| crystal | space group | case | experimental value | method | theoretical minimum direct band gap [eV] |
|---|---|---|---|---|---|
| Ca4Bi6O13 | Amm2 | at 10 GPa | Ca4Bi6O13 (Amm2) at ambient pressure: band gap 2.82 eV (powder, diffuse reflectance) | HSE06 | 2.837 |
| LuBa2PO6 | Fm-3m, No. 225 | - | - | HSE06 | 6.292 |
| ZnMgSSe | R3m, No. 160 | at a pressure of 1.5 GPa | - | mBJ | 3.146 |
| Li2ZnSiS4 | Pmn2_1, No. 31 | - | - | GGA-PBEsol | 2.833 |